Formula; Space group; Case; Functional; Remark; Result; experiment
Al2AsP; No. 115; Al_{As}^0, 32-atom cell, from the pure elements; PET-OMat-S (machine-learned potential); -; E_form 3.63 eV; -
Mg2SnSiN4; No. 82; v_{Mg}^0 (site 1 of 2), 32-atom cell, from the pure elements; r2SCAN; doubtful: it includes the strain energy of another functional's geometry; E_form 6.76 eV; -
Sr4As2O (100); No. 139; 4.8 Å film; PBEsol; -; valence band maximum below the vacuum level 2.74 eV; -
anatase HfO2 (100); -; 4.0 Å film; PBE0@PBE; -; computed minimum vertical band gap 6.970 eV; bulk HfO2 (monoclinic, P21/c): smallest direct gap 5.61 eV (powder, 300 K, diffuse reflectance)